Relaxed structures from a DFT study of Er on C's site in Si2CN4 (Aea2)

They can include metastable forms and reference structures, such as a clean host or a free molecule. Learned potentials proposed many of the starting structures, and made any amorphous part.

A periodic cell (C11ErN48Si24, charge -4, net moment 1 μB), relaxed in HSE06:
84
Lattice="10.9346 0 0 5.4673 -6.963 -7.2743 5.4673 6.963 -7.2743" pbc="T T T"
C 16.434 -0.044 -14.326
Er 12.735 -0.208 -14.087
N 13.5 -1.121 -11.931
N 19.247 -1.218 -11.81
C 19.121 -0.026 -11.85
N 18.956 1.166 -11.834
N 13.381 1.139 -11.686
C 12.993 -0.012 -11.285
C 11.771 -0.099 -10.205
N 11.353 -1.298 -9.903
Si 10.541 -2.709 -9.777
Si 11.445 2.672 -9.766
Si 14.122 4.027 -9.751
Si 13.117 -4.212 -9.693
Si 15.841 -2.825 -9.665
N 11.28 1.018 -9.728
Si 16.876 2.836 -9.661
Si 7.724 -4.145 -9.615
Si 8.69 4.218 -9.63
N 16.084 -1.166 -9.387
C 16.356 0.003 -9.43
N 16.639 1.164 -9.416
N 8.96 -3.048 -8.994
N 11.609 -3.846 -8.935
N 17.113 -3.7 -8.906
N 14.333 -3.238 -8.93
N 7.443 3.239 -8.921
N 12.896 3.17 -8.905
N 10.178 3.636 -8.913
N 15.613 3.715 -8.94
N 9.098 -0.854 -7.357
Si 11.451 -4.17 -7.267
Si 14.137 -2.823 -7.27
Si 8.869 -2.552 -7.334
Si 10.356 4.092 -7.268
Si 15.874 4.274 -7.264
Si 6.162 -3.796 -7.162
C 8.609 0.225 -7.193
Si 13.087 2.827 -7.25
Si 7.62 2.896 -7.244
N 13.612 -1.213 -7.103
C 13.527 -0.016 -7.066
N 10.829 5.728 -7.076
N 5.478 5.782 -7.082
N 11.099 -5.816 -6.979
N 13.441 1.176 -6.974
N 8.153 1.314 -6.978
N 12.966 -3.833 -6.496
N 10.266 -3.195 -6.515
N 7.513 -2.977 -6.459
N 15.645 -3.027 -6.51
N 6.084 3.074 -6.53
N 11.558 3.142 -6.464
N 14.302 3.784 -6.512
N 8.81 3.925 -6.491
N 6.475 -5.191 -6.327
Si 7.413 -4.286 -5.053
Si 5.982 2.799 -4.855
Si 13.099 -4.16 -4.805
Si 10.298 -2.905 -4.817
Si 4.838 -2.762 -4.806
Si 11.398 2.803 -4.781
Si 14.169 4.101 -4.836
Si 8.599 4.292 -4.774
N 10.662 -1.226 -4.564
C 10.832 -0.037 -4.567
N 5.008 -1.108 -4.515
C 5.357 0.031 -4.537
N 5.7 1.173 -4.498
N 10.989 1.161 -4.533
N 11.575 -3.82 -4.078
N 6.09 -3.611 -4.065
N 8.819 -3.347 -4.12
N 3.321 -3.135 -4.053
N 7.504 3.114 -4.09
N 12.942 3.13 -4.053
N 4.727 3.693 -4.112
N 10.185 3.833 -4.075
C 2.801 0.048 -2.391
N 8.283 -1.259 -2.304
C 8.17 -0.073 -2.238
N 8.042 1.124 -2.139
N 2.919 -1.126 -1.852
N 2.552 1.195 -1.855

A periodic cell (C11ErN48Si24, charge -5), relaxed in HSE06 with forces of up to 0.14 eV/Å left:
84
Lattice="10.9346 0 0 5.4673 -6.963 -7.2743 5.4673 6.963 -7.2743" pbc="T T T"
Er 12.75 -0.202 -14.303
C 16.446 -0.051 -14.314
N 13.503 -1.083 -11.963
N 19.232 -1.216 -11.809
C 19.117 -0.021 -11.846
N 18.964 1.173 -11.828
N 13.392 1.173 -11.585
C 13 0.001 -11.275
C 11.767 -0.111 -10.194
N 11.353 -1.313 -9.895
Si 10.525 -2.719 -9.767
Si 11.438 2.658 -9.758
Si 13.112 -4.205 -9.693
Si 15.846 -2.831 -9.653
N 11.268 0.999 -9.707
Si 16.884 2.84 -9.656
Si 14.118 4.022 -9.747
Si 7.721 -4.22 -9.593
Si 8.686 4.279 -9.62
N 16.081 -1.166 -9.376
C 16.362 0.001 -9.425
N 16.654 1.161 -9.417
N 8.95 -3.058 -8.987
N 11.606 -3.852 -8.927
N 17.107 -3.707 -8.888
N 14.33 -3.239 -8.924
N 7.448 3.242 -8.921
N 12.89 3.17 -8.897
N 10.175 3.625 -8.908
N 15.603 3.692 -8.935
N 9.09 -0.853 -7.354
Si 11.449 -4.175 -7.258
Si 14.145 -2.831 -7.26
Si 8.861 -2.559 -7.332
Si 10.353 4.092 -7.271
Si 15.865 4.289 -7.271
C 8.592 0.224 -7.19
Si 13.084 2.827 -7.241
Si 7.618 2.905 -7.246
Si 6.175 -3.823 -7.146
N 13.637 -1.215 -7.094
C 13.539 -0.019 -7.058
N 10.851 5.72 -7.055
N 5.441 5.808 -7.146
N 11.116 -5.823 -6.966
N 13.441 1.173 -6.985
N 8.123 1.309 -6.978
N 12.964 -3.83 -6.488
N 10.265 -3.196 -6.511
N 15.645 -3.063 -6.503
N 6.085 3.105 -6.525
N 11.555 3.141 -6.46
N 14.298 3.785 -6.502
N 8.813 3.917 -6.481
N 7.509 -2.971 -6.449
N 6.513 -5.217 -6.312
Si 7.423 -4.306 -5.038
Si 5.975 2.81 -4.852
Si 13.109 -4.144 -4.793
Si 10.3 -2.895 -4.813
Si 4.851 -2.771 -4.802
Si 11.392 2.806 -4.774
Si 14.151 4.091 -4.822
Si 8.593 4.321 -4.775
N 10.663 -1.219 -4.566
N 5.132 -1.129 -4.573
C 5.383 0.033 -4.556
C 10.823 -0.029 -4.566
N 5.694 1.187 -4.514
N 10.935 1.174 -4.545
N 11.577 -3.814 -4.074
N 6.09 -3.634 -4.057
N 8.82 -3.33 -4.117
N 3.33 -3.119 -4.051
N 7.497 3.139 -4.085
N 4.718 3.701 -4.109
N 10.18 3.845 -4.066
N 12.928 3.126 -4.038
C 2.809 0.056 -2.594
N 8.284 -1.259 -2.294
C 8.169 -0.072 -2.24
N 8.042 1.127 -2.153
N 2.921 -1.094 -1.845
N 2.507 1.139 -1.816

A periodic cell (C11ErN48Si24, charge +1, net moment 2 μB), relaxed in HSE06:
84
Lattice="10.9346 0 0 5.4673 -6.963 -7.2743 5.4673 6.963 -7.2743" pbc="T T T"
C 16.398 -0.001 -14.323
Er 10.927 0.007 -12.468
N 19.657 -1.091 -11.955
N 13.136 1.092 -11.964
N 13.991 -1.151 -11.851
C 13.667 -0.009 -11.917
C 19.128 0.011 -11.91
N 18.807 1.154 -11.845
Si 13.173 -4.151 -9.705
Si 7.68 -4.125 -9.706
Si 10.431 -2.868 -9.718
Si 15.893 -2.822 -9.706
Si 16.9 2.831 -9.703
Si 11.43 2.865 -9.721
Si 14.174 4.13 -9.707
Si 8.688 4.155 -9.704
N 10.859 -1.2 -9.62
C 10.932 -0.002 -9.55
N 11.003 1.196 -9.627
N 16.285 -1.188 -9.511
C 16.396 0.006 -9.517
N 16.505 1.2 -9.495
N 11.65 -3.796 -8.951
N 17.108 -3.774 -8.951
N 8.914 -3.159 -8.968
N 14.372 -3.164 -8.957
N 7.487 3.173 -8.958
N 12.944 3.16 -8.968
N 10.209 3.788 -8.952
N 15.683 3.787 -8.952
Si 11.462 -4.153 -7.277
Si 5.948 -4.085 -7.267
Si 8.737 -2.809 -7.291
Si 14.167 -2.786 -7.29
Si 7.69 2.79 -7.294
Si 13.123 2.814 -7.29
Si 15.911 4.091 -7.266
Si 10.397 4.15 -7.28
N 13.642 -1.197 -7.067
C 8.269 0.004 -7.076
C 13.589 0 -7.074
N 8.207 1.2 -7.082
N 11.061 -5.772 -7.008
N 8.351 -1.191 -7.03
N 13.515 1.196 -7.04
N 10.8 5.77 -7.021
N 5.285 -5.552 -6.77
N 5.638 5.56 -6.767
N 7.509 -3.769 -6.554
N 14.348 3.778 -6.554
N 12.986 -3.811 -6.535
N 10.25 -3.167 -6.539
N 15.704 -3.011 -6.541
N 6.156 3.022 -6.542
N 11.608 3.166 -6.537
N 8.874 3.807 -6.535
Si 7.617 -4.128 -4.888
Si 13.082 -4.116 -4.857
Si 10.366 -2.805 -4.861
Si 6.042 2.768 -4.852
Si 11.495 2.807 -4.858
Si 8.776 4.117 -4.86
Si 14.244 4.131 -4.887
Si 4.881 -2.76 -4.849
N 10.62 -1.158 -4.588
C 10.93 0.001 -4.608
N 11.24 1.16 -4.584
N 5.129 -1.144 -4.468
C 5.466 0.003 -4.504
N 5.803 1.151 -4.471
N 6.118 -3.736 -4.124
N 11.597 -3.74 -4.101
N 8.875 -3.27 -4.103
N 3.4 -3.235 -4.096
N 7.521 3.242 -4.096
N 12.985 3.276 -4.101
N 4.805 3.734 -4.12
N 10.26 3.742 -4.103
N 2.842 -1.18 -2.213
N 8.302 -1.206 -2.229
C 2.72 0.013 -2.241
C 8.207 -0.009 -2.244
N 2.61 1.209 -2.232
N 8.097 1.186 -2.224

A periodic cell (C11ErN48Si24, charge -1), relaxed in HSE06:
84
Lattice="10.9346 0 0 5.4673 -6.963 -7.2743 5.4673 6.963 -7.2743" pbc="T T T"
C 16.337 0.075 -14.397
C 10.96 -0.046 -14.345
C 13.647 -0.02 -11.886
N 13.432 1.162 -11.873
N 19.034 1.179 -11.949
N 13.817 -1.203 -11.849
Er 9.923 0.413 -11.743
N 9.599 -1.718 -11.201
Si 10.24 -2.774 -9.894
Si 7.597 -4.156 -9.689
Si 13.053 -4.087 -9.684
Si 15.822 -2.819 -9.691
Si 11.409 2.779 -9.664
Si 16.894 2.809 -9.734
Si 8.683 4.165 -9.718
Si 14.147 4.17 -9.682
N 10.991 1.121 -9.6
N 16.265 -1.204 -9.468
C 16.408 -0.012 -9.481
N 16.536 1.179 -9.425
C 10.893 -0.032 -9.138
N 11.56 -3.645 -8.993
N 7.45 3.227 -8.965
N 16.997 -3.835 -8.926
N 8.82 -3.243 -8.926
N 14.301 -3.135 -8.946
N 10.711 -1.171 -8.884
N 12.923 3.2 -8.93
N 15.655 3.749 -8.942
N 10.194 3.758 -8.945
Si 5.919 -4.157 -7.25
Si 11.384 -4.038 -7.333
Si 8.651 -2.819 -7.289
Si 14.121 -2.785 -7.265
Si 7.68 2.8 -7.322
Si 15.878 4.057 -7.268
Si 10.37 4.207 -7.285
N 10.995 -5.699 -7.153
N 8.208 1.192 -7.23
Si 13.116 2.883 -7.238
C 8.189 -0.007 -7.137
N 5.41 5.729 -7.127
N 10.726 5.84 -7.064
N 8.18 -1.202 -7.011
N 13.899 -1.116 -7.018
C 13.673 0.059 -7.027
N 13.457 1.242 -6.996
N 5.521 -5.813 -6.816
N 7.433 -3.804 -6.511
N 12.87 -3.686 -6.539
N 10.146 -3.15 -6.509
N 15.633 -3.203 -6.509
N 6.156 3.077 -6.531
N 11.596 3.251 -6.524
N 8.858 3.8 -6.533
N 14.366 3.821 -6.474
N 6.34 0.826 -4.962
Si 13.089 -4.245 -4.872
Si 6.077 2.511 -4.873
Si 11.447 2.855 -4.855
Si 8.699 4.116 -4.851
Si 7.607 -4.16 -4.84
Si 4.846 -2.859 -4.827
Si 10.333 -2.802 -4.843
C 5.824 -0.229 -4.732
N 11.083 1.204 -4.679
Si 14.432 3.874 -4.72
N 10.643 -1.153 -4.567
C 10.865 0.025 -4.646
N 5.354 -1.3 -4.463
N 6.04 -3.928 -4.11
N 11.547 -3.765 -4.114
N 8.798 -3.17 -4.084
N 3.322 -3.104 -4.114
N 7.49 3.169 -4.105
N 12.924 3.232 -4.08
N 10.206 3.774 -4.092
N 4.702 2.869 -3.998
C 2.664 -0.009 -2.163
C 8.147 0.038 -2.16
N 2.368 1.149 -2.182
N 2.933 -1.174 -2.075
N 8.349 -1.152 -2.134
N 7.955 1.221 -2.134

A periodic cell (C11ErN48Si24, charge +3), relaxed in DD-RSH-CAM with forces of up to 0.16 eV/Å left:
84
Lattice="10.9346 0 0 5.4673 -6.963 -7.2743 5.4673 6.963 -7.2743" pbc="T T T"
C 16.42 -0.03 -14.32
N 10.88 -0.015 -14.14
N 13.46 1.196 -11.978
N 13.847 -1.153 -11.88
C 13.648 0.019 -11.947
C 19.122 0.007 -11.866
N 18.942 1.184 -11.854
N 19.293 -1.172 -11.836
Si 7.679 -4.173 -9.676
Si 13.136 -4.103 -9.691
Si 10.412 -2.833 -9.681
Si 15.813 -2.737 -9.711
Si 11.451 2.777 -9.67
Si 16.927 2.812 -9.683
Si 8.744 4.092 -9.662
Si 14.175 4.086 -9.689
C 10.938 -0.035 -9.457
N 11.148 1.138 -9.459
N 16.597 1.171 -9.456
N 10.729 -1.21 -9.402
N 16.318 -1.195 -9.353
C 16.45 -0.003 -9.434
N 11.633 -3.814 -8.928
N 17.017 -3.829 -8.925
N 8.902 -3.27 -8.909
N 14.351 -3.155 -8.912
N 7.473 3.237 -8.91
N 12.946 3.21 -8.907
N 10.23 3.727 -8.906
N 15.678 3.75 -8.941
N 16.159 5.985 -7.57
Si 11.482 -4.186 -7.252
Si 6.069 -3.634 -7.253
Si 8.808 -2.766 -7.267
Si 15.847 4.153 -7.28
Si 14.131 -2.759 -7.248
Si 7.656 2.841 -7.246
Si 13.134 2.84 -7.233
Si 10.401 4.127 -7.24
N 8.417 -1.151 -7.08
C 8.191 0.025 -7.085
N 11.146 -5.815 -7.033
N 13.82 -1.14 -7.015
C 13.665 0.043 -7.024
N 7.957 1.19 -7.045
N 13.507 1.22 -6.976
N 10.764 5.758 -7.033
N 12.978 -3.772 -6.493
N 7.521 -3.667 -6.486
N 10.266 -3.206 -6.498
N 15.664 -3.127 -6.46
N 11.617 3.164 -6.47
N 6.16 3.287 -6.488
N 8.891 3.769 -6.495
N 14.352 3.835 -6.495
Si 13.137 -4.157 -4.822
Si 7.649 -4.139 -4.814
Si 10.403 -2.855 -4.834
Si 4.922 -2.774 -4.753
Si 5.985 2.847 -4.829
Si 11.449 2.838 -4.807
Si 8.709 4.177 -4.843
Si 14.187 4.174 -4.809
N 10.736 -1.159 -4.624
N 5.277 -1.149 -4.577
C 5.47 0.028 -4.624
C 10.902 0.011 -4.605
N 5.673 1.201 -4.618
N 11.043 1.196 -4.351
N 6.153 -3.755 -4.061
N 11.631 -3.753 -4.066
N 3.416 -3.192 -4.055
N 8.892 -3.196 -4.08
N 7.495 3.218 -4.074
N 12.966 3.177 -4.051
N 4.751 3.764 -4.065
N 10.218 3.793 -4.071
C 8.189 0.009 -2.254
N 2.986 -1.165 -2.183
N 8.408 -1.154 -2.244
C 2.668 -0.04 -2.165
N 8.287 1.225 -2.175
N 2.162 1.081 -2.092
Er 10.71 0.615 -1.856

A periodic cell (C11ErN48Si24, net moment 1 μB), relaxed in DD-RSH-CAM with forces of up to 0.15 eV/Å left:
84
Lattice="10.9346 0 0 5.4673 -6.963 -7.2743 5.4673 6.963 -7.2743" pbc="T T T"
C 16.401 -0.005 -14.353
Er 10.856 -0.034 -12.641
N 19.564 -1.131 -11.96
C 13.654 -0.004 -11.951
N 13.191 1.112 -12.008
N 13.96 -1.145 -11.873
C 19.115 -0.008 -11.92
N 18.846 1.146 -11.872
Si 13.173 -4.153 -9.696
Si 7.675 -4.128 -9.694
Si 10.433 -2.864 -9.715
Si 15.879 -2.812 -9.703
Si 16.909 2.835 -9.683
Si 11.442 2.857 -9.708
Si 14.203 4.132 -9.683
Si 8.694 4.153 -9.685
N 10.803 -1.187 -9.624
C 10.939 -0.001 -9.56
N 11.071 1.185 -9.589
N 16.215 -1.169 -9.524
C 16.393 0.009 -9.534
N 16.572 1.185 -9.522
N 11.665 -3.765 -8.932
N 17.127 -3.704 -8.939
N 8.935 -3.206 -8.949
N 14.382 -3.19 -8.936
N 7.487 3.191 -8.937
N 12.94 3.203 -8.95
N 15.684 3.743 -8.924
N 10.208 3.765 -8.936
Si 11.481 -4.157 -7.269
Si 5.945 -4.026 -7.26
Si 8.76 -2.817 -7.284
Si 14.178 -2.788 -7.275
Si 7.677 2.778 -7.276
Si 13.12 2.816 -7.282
Si 10.385 4.145 -7.269
Si 15.946 4.124 -7.223
N 8.461 -1.177 -7.089
N 13.645 -1.199 -7.108
C 8.334 0.006 -7.122
C 13.541 -0.013 -7.119
N 8.235 1.19 -7.125
N 13.404 1.167 -7.1
N 10.747 5.782 -7.054
N 11.118 -5.791 -7.049
N 5.223 -5.463 -6.849
N 5.553 5.575 -6.774
N 12.987 -3.79 -6.508
N 7.503 -3.706 -6.529
N 10.252 -3.213 -6.513
N 15.71 -2.956 -6.514
N 6.148 2.929 -6.538
N 11.616 3.201 -6.517
N 14.366 3.697 -6.525
N 8.876 3.782 -6.514
Si 7.627 -4.119 -4.878
Si 6.035 2.757 -4.851
Si 8.751 4.133 -4.851
Si 14.24 4.1 -4.886
Si 13.108 -4.127 -4.84
Si 4.896 -2.753 -4.826
Si 10.382 -2.82 -4.843
Si 11.479 2.813 -4.85
N 10.663 -1.166 -4.63
C 10.926 -0.002 -4.643
N 11.189 1.162 -4.623
C 5.471 0.001 -4.458
N 5.165 -1.149 -4.424
N 5.776 1.148 -4.42
N 6.134 -3.731 -4.105
N 11.621 -3.743 -4.085
N 8.891 -3.268 -4.083
N 3.415 -3.232 -4.076
N 7.512 3.237 -4.083
N 12.972 3.252 -4.087
N 4.79 3.711 -4.101
N 10.243 3.746 -4.094
N 2.876 -1.172 -2.221
N 8.362 -1.19 -2.248
C 2.699 0.007 -2.231
C 8.223 -0.006 -2.248
N 2.537 1.19 -2.216
N 8.06 1.176 -2.231

A periodic cell (C11ErN48Si24, charge -4, net moment 1 μB), relaxed in DD-RSH-CAM with forces of up to 0.15 eV/Å left:
84
Lattice="10.9346 0 0 5.4673 -6.963 -7.2743 5.4673 6.963 -7.2743" pbc="T T T"
C 16.422 -0.029 -14.338
Er 12.703 -0.199 -14.078
N 13.488 -1.131 -11.924
C 19.123 -0.028 -11.88
N 18.928 1.153 -11.868
N 19.278 -1.21 -11.846
N 13.353 1.127 -11.691
C 12.977 -0.017 -11.292
C 11.752 -0.093 -10.212
N 11.313 -1.277 -9.916
Si 10.55 -2.709 -9.776
Si 11.446 2.683 -9.76
Si 13.126 -4.216 -9.686
Si 15.843 -2.821 -9.655
N 11.297 1.035 -9.739
Si 16.882 2.83 -9.656
Si 14.133 4.024 -9.736
Si 7.725 -4.136 -9.611
Si 8.684 4.218 -9.624
C 16.359 0.002 -9.46
N 16.657 1.152 -9.454
N 16.069 -1.154 -9.418
N 8.978 -3.064 -8.976
N 11.633 -3.823 -8.921
N 17.128 -3.666 -8.888
N 14.347 -3.258 -8.913
N 7.441 3.242 -8.906
N 12.887 3.192 -8.897
N 10.173 3.644 -8.903
N 15.612 3.681 -8.923
N 9.089 -0.856 -7.367
Si 11.457 -4.158 -7.26
Si 14.151 -2.815 -7.261
Si 8.877 -2.549 -7.324
Si 10.353 4.105 -7.26
Si 15.877 4.236 -7.252
C 8.604 0.217 -7.209
Si 13.08 2.827 -7.249
Si 7.621 2.883 -7.234
Si 6.175 -3.771 -7.147
N 13.649 -1.198 -7.12
C 13.521 -0.014 -7.087
N 5.468 5.739 -7.064
N 10.786 5.755 -7.081
N 11.114 -5.81 -7.001
N 13.393 1.167 -7.005
N 8.146 1.298 -7.006
N 12.967 -3.809 -6.484
N 10.264 -3.201 -6.504
N 15.649 -3.027 -6.493
N 6.094 3.059 -6.51
N 11.567 3.178 -6.451
N 14.315 3.739 -6.496
N 8.816 3.9 -6.477
N 7.527 -2.966 -6.449
N 6.495 -5.163 -6.335
Si 7.404 -4.285 -5.047
Si 13.094 -4.162 -4.798
Si 10.294 -2.895 -4.812
Si 4.836 -2.764 -4.794
Si 5.988 2.78 -4.841
Si 11.401 2.81 -4.776
Si 14.182 4.096 -4.832
Si 8.592 4.286 -4.764
N 10.65 -1.209 -4.581
C 10.839 -0.031 -4.588
N 11.018 1.156 -4.563
N 4.993 -1.108 -4.526
C 5.36 0.019 -4.542
N 5.718 1.149 -4.505
N 11.578 -3.794 -4.066
N 6.093 -3.601 -4.056
N 8.826 -3.356 -4.103
N 7.496 3.122 -4.073
N 4.732 3.671 -4.1
N 10.175 3.813 -4.056
N 3.331 -3.165 -4.038
N 12.937 3.156 -4.043
C 2.789 0.048 -2.396
N 8.321 -1.253 -2.301
C 8.181 -0.076 -2.244
N 8.028 1.112 -2.158
N 2.901 -1.125 -1.865
N 2.528 1.194 -1.878

A periodic cell (C11ErN48Si24, charge -4, atomic moments summing to 0.6 μB), relaxed in r2SCAN with forces of up to 0.14 eV/Å left:
84
Lattice="10.9346 0 0 5.4673 -6.963 -7.2743 5.4673 6.963 -7.2743" pbc="T T T"
C 16.432 -0.049 -14.324
Er 12.755 -0.199 -14.087
N 13.512 -1.116 -11.944
N 19.233 -1.227 -11.794
C 19.118 -0.026 -11.842
N 18.964 1.173 -11.822
N 13.405 1.152 -11.682
C 13.008 -0.008 -11.287
C 11.776 -0.101 -10.2
N 11.369 -1.309 -9.898
Si 10.533 -2.711 -9.777
Si 11.445 2.671 -9.767
Si 14.121 4.031 -9.754
Si 13.111 -4.209 -9.697
Si 15.836 -2.826 -9.669
N 11.27 1.016 -9.719
Si 16.876 2.839 -9.664
Si 7.719 -4.146 -9.614
Si 8.692 4.216 -9.635
N 16.078 -1.171 -9.374
C 16.347 0.005 -9.424
N 16.626 1.174 -9.404
N 8.95 -3.041 -8.998
N 11.598 -3.855 -8.941
N 17.102 -3.709 -8.909
N 14.325 -3.232 -8.936
N 7.447 3.234 -8.926
N 12.901 3.163 -8.911
N 10.181 3.635 -8.92
N 15.617 3.728 -8.947
N 9.118 -0.854 -7.353
Si 11.444 -4.175 -7.272
Si 14.132 -2.827 -7.272
Si 8.867 -2.549 -7.336
Si 13.09 2.828 -7.254
Si 10.357 4.086 -7.272
Si 15.875 4.281 -7.269
Si 6.158 -3.81 -7.165
C 8.617 0.228 -7.187
Si 7.619 2.897 -7.248
N 13.601 -1.221 -7.094
C 13.531 -0.016 -7.061
N 10.839 5.714 -7.072
N 5.503 5.787 -7.086
N 11.088 -5.814 -6.968
N 13.459 1.185 -6.963
N 8.157 1.32 -6.961
N 12.962 -3.84 -6.5
N 10.265 -3.195 -6.519
N 7.505 -2.974 -6.466
N 15.642 -3.034 -6.515
N 6.081 3.074 -6.534
N 11.557 3.133 -6.468
N 14.297 3.801 -6.516
N 8.809 3.928 -6.497
N 6.474 -5.208 -6.328
Si 7.419 -4.284 -5.054
Si 5.981 2.802 -4.857
Si 13.097 -4.16 -4.808
Si 10.296 -2.906 -4.821
Si 4.836 -2.765 -4.81
Si 11.399 2.802 -4.783
Si 14.167 4.101 -4.836
Si 8.604 4.291 -4.782
N 10.671 -1.235 -4.557
C 10.832 -0.038 -4.565
N 5.006 -1.114 -4.511
C 5.357 0.032 -4.534
N 5.698 1.181 -4.485
N 10.978 1.167 -4.524
N 11.57 -3.828 -4.085
N 6.087 -3.617 -4.069
N 8.815 -3.335 -4.125
N 3.316 -3.13 -4.06
N 7.506 3.116 -4.096
N 12.946 3.12 -4.056
N 4.728 3.699 -4.116
N 10.189 3.841 -4.082
C 2.805 0.048 -2.394
N 8.262 -1.265 -2.299
C 8.16 -0.07 -2.238
N 8.043 1.134 -2.132
N 2.928 -1.131 -1.847
N 2.562 1.199 -1.844

A periodic cell (C11ErN48Si24, charge +1, net moment 2 μB), relaxed in DD-RSH-CAM with forces of up to 0.29 eV/Å left:
84
Lattice="10.9346 0 0 5.4673 -6.963 -7.2743 5.4673 6.963 -7.2743" pbc="T T T"
C 16.401 -0.002 -14.345
Er 10.901 0.038 -12.49
N 19.597 -1.116 -11.981
N 13.156 1.101 -12.003
N 13.923 -1.157 -11.88
C 13.643 -0.011 -11.947
C 19.142 0.006 -11.938
N 18.912 1.167 -11.888
Si 13.166 -4.161 -9.691
Si 7.667 -4.126 -9.692
Si 10.423 -2.864 -9.712
Si 15.877 -2.813 -9.695
Si 16.919 2.822 -9.694
Si 11.435 2.867 -9.708
Si 14.19 4.127 -9.694
Si 8.697 4.165 -9.69
N 10.806 -1.184 -9.649
C 10.931 0.001 -9.566
N 11.054 1.187 -9.632
N 16.193 -1.167 -9.514
C 16.393 0.006 -9.521
N 16.593 1.179 -9.505
N 8.923 -3.194 -8.954
N 12.937 3.194 -8.953
N 11.656 -3.767 -8.939
N 17.117 -3.716 -8.929
N 14.377 -3.2 -8.936
N 7.483 3.209 -8.935
N 15.679 3.731 -8.932
N 10.206 3.771 -8.935
Si 11.47 -4.154 -7.273
Si 5.96 -4.034 -7.252
Si 8.758 -2.808 -7.287
Si 14.167 -2.789 -7.28
Si 7.69 2.79 -7.282
Si 13.1 2.808 -7.286
Si 10.389 4.151 -7.267
Si 15.893 4.042 -7.25
N 8.441 -1.174 -7.083
N 13.681 -1.19 -7.097
C 8.295 0.007 -7.11
C 13.56 -0.008 -7.11
N 8.173 1.189 -7.108
N 13.413 1.172 -7.093
N 11.123 -5.789 -7.038
N 10.745 5.785 -7.044
N 5.322 -5.516 -6.794
N 5.574 5.534 -6.764
N 12.978 -3.788 -6.513
N 7.508 -3.708 -6.529
N 10.246 -3.208 -6.516
N 15.691 -3.014 -6.517
N 6.167 3.024 -6.519
N 11.613 3.203 -6.51
N 14.349 3.707 -6.527
N 8.878 3.788 -6.513
Si 7.623 -4.113 -4.878
Si 14.23 4.104 -4.875
Si 13.104 -4.109 -4.845
Si 4.891 -2.759 -4.834
Si 10.382 -2.817 -4.849
Si 6.036 2.762 -4.837
Si 11.47 2.807 -4.845
Si 8.759 4.114 -4.846
N 10.672 -1.171 -4.617
C 10.926 -0.005 -4.633
N 11.177 1.161 -4.615
N 5.189 -1.154 -4.471
C 5.47 0 -4.507
N 5.752 1.153 -4.478
N 11.613 -3.754 -4.09
N 6.124 -3.741 -4.11
N 8.891 -3.275 -4.086
N 3.41 -3.219 -4.08
N 7.512 3.235 -4.079
N 12.967 3.254 -4.089
N 4.797 3.732 -4.11
N 10.244 3.752 -4.086
N 2.889 -1.161 -2.218
N 8.38 -1.195 -2.224
C 2.703 0.016 -2.227
C 8.218 -0.013 -2.24
N 2.527 1.196 -2.203
N 8.044 1.166 -2.224

A periodic cell (C11ErN48Si24, net moment 1 μB), relaxed in DD-RSH-CAM with forces of up to 0.11 eV/Å left:
84
Lattice="10.9346 0 0 5.4673 -6.963 -7.2743 5.4673 6.963 -7.2743" pbc="T T T"
C 16.386 0.006 -14.374
C 10.91 0.009 -14.344
N 13.535 1.186 -12.056
N 13.807 -1.185 -12.008
C 13.673 0.001 -11.985
C 19.126 -0.01 -11.954
N 19.317 -1.183 -11.941
N 18.936 1.166 -11.944
Si 13.119 -4.145 -9.692
Si 10.408 -2.78 -9.701
Si 15.854 -2.816 -9.705
Si 11.494 2.815 -9.708
Si 16.914 2.786 -9.7
Si 8.68 4.022 -9.686
Si 14.216 4.155 -9.693
Si 7.743 -4.119 -9.65
N 10.962 -1.19 -9.551
N 16.131 -1.167 -9.525
C 11.064 -0.007 -9.547
C 16.275 0.012 -9.542
N 11.194 1.176 -9.514
N 16.386 1.196 -9.528
N 8.881 -2.934 -8.961
N 10.235 3.7 -8.954
N 11.61 -3.781 -8.939
N 17.101 -3.694 -8.948
N 14.351 -3.203 -8.941
N 7.51 2.954 -8.939
N 12.986 3.214 -8.938
N 15.723 3.788 -8.933
Si 6.037 -4.097 -7.31
Si 11.487 -4.131 -7.275
Si 8.769 -2.758 -7.276
Si 14.211 -2.812 -7.274
Si 7.629 2.751 -7.252
Si 13.117 2.822 -7.27
Si 10.36 4.118 -7.305
Si 15.84 4.127 -7.264
N 10.455 5.853 -7.162
N 5.881 -5.828 -7.11
C 13.659 0.004 -7.067
N 13.404 1.169 -7.055
N 11.227 -5.817 -7.018
N 13.912 -1.162 -7.047
N 16.123 5.815 -7.021
C 8.208 -0.002 -6.887
N 7.911 1.149 -6.852
N 8.505 -1.151 -6.85
N 7.522 -3.708 -6.527
N 12.978 -3.747 -6.517
N 10.246 -3.239 -6.508
N 15.706 -3.244 -6.512
N 6.148 3.231 -6.502
N 11.626 3.27 -6.508
N 8.864 3.735 -6.532
N 14.353 3.746 -6.508
Si 13.145 -4.153 -4.853
Si 7.697 -4.099 -4.869
Si 8.708 4.106 -4.859
Si 4.941 -2.835 -4.843
Si 10.438 -2.809 -4.847
Si 5.964 2.809 -4.837
Si 11.468 2.833 -4.834
Si 14.178 4.131 -4.834
N 10.788 -1.174 -4.656
C 5.433 -0.008 -4.655
C 10.955 0.008 -4.675
N 11.098 1.191 -4.676
N 5.263 -1.19 -4.635
N 5.619 1.169 -4.649
N 6.2 -3.76 -4.099
N 11.648 -3.77 -4.086
N 3.459 -3.262 -4.09
N 8.93 -3.199 -4.083
N 7.476 3.197 -4.085
N 12.951 3.224 -4.075
N 4.755 3.769 -4.088
N 10.206 3.762 -4.099
N 8.39 -1.172 -2.199
C 8.202 0.005 -2.228
N 8.012 1.18 -2.203
N 2.499 -1.501 -2.004
N 2.82 1.389 -1.924
Er 2.651 0.03 -0.52
